First-principles data

| Formula | Space group | Case | Method | Remark | Result | measured |
|---|---|---|---|---|---|---|
| CuSe2Cl | P21/c, monoclinic | atomically thin sheet, 2 layers | HISS+SOC | - | ionization energy 6.81 eV | - |
| PtNi2Ga(100) | I-4m2, tetragonal | 3.7 Å film | LDA | doubtful: it includes the strain energy of another functional's geometry | surface energy per unit area 2.28 J/m^2 | - |
| SbBO3 | P-1, triclinic | atomically thin sheet, 4 layers | rev-vdW-DF2 | - | theoretical direct gap E_g,dir 3.502 eV | - |
| FeCo5Ga4 | P4/mmm | (110) surface, 4.0 Å film | r2SCAN | - | net spin moment 1.09 μ_B/atom | - |
| AcScTeO6(11-20) | P312, trigonal | 10.7 Å film | r2SCAN+rVV10 | - | theoretical band gap E_g 2.93 eV | - |
| Sc3GaO(110) | Cmcm, orthorhombic | 9.5 Å film | HSE06 | - | theoretical band gap E_g 0.00 eV | - |
| PdPt3Ge2 | Pmc21, orthorhombic | - | MACE-MPA-0 (machine-learned potential) | doubtful: it relaxed to a cell whose proportions differ from the given one's by over 8% | Hill shear modulus 19.89 GPa; Young's modulus (Voigt–Reuss–Hill average) 57.35 GPa; ν_VRH 0.442; longitudinal sound velocity v_l (polycrystalline) 3.605 km/s; aggregate shear-wave velocity V_S 1.164 km/s; Θ_D (elastic) 157.3 K | - |
| Mg2PN3 | Cmc21, orthorhombic | niobium-on-magnesium substitution, 1 in 12 | r2SCAN+rVV10 | - | substitution energy E_sub 3.82 eV | - |
| Cs2LiCrI6 | P-3m1, trigonal | neutral iodine self-interstitial, 30-atom cell, from the pure elements | PET-OMat-S (machine-learned potential) | - | energy of formation 0.85 eV | - |
| CaB2C2(100) | I4/mcm, tetragonal | 10.7 Å film | HSE12 | - | ionization energy 5.60 eV | - |
| low-temperature orthorhombic La2NiO4 | - | - | PBEsol+SOC | - | near-Fermi-level density of states (DOS, window half-width ≈ 0.4 eV) 0.278 states/eV per atom; largest atomic spin magnetic moment 0.502 Bohr magnetons; maximum absolute local orbital moment 0.083 Bohr magnetons | ordered moment = 1.7 μB (for Ni, roughly, by neutron diffraction) |
| Ca2MgZn4Al3 | P-4m2, tetragonal | neutral antisite zinc on the aluminum sublattice (5-fold site), 30-atom cell, from the pure elements | rev-vdW-DF2 | doubtful: it includes the strain energy of another functional's geometry | energy of formation 0.06 eV | - |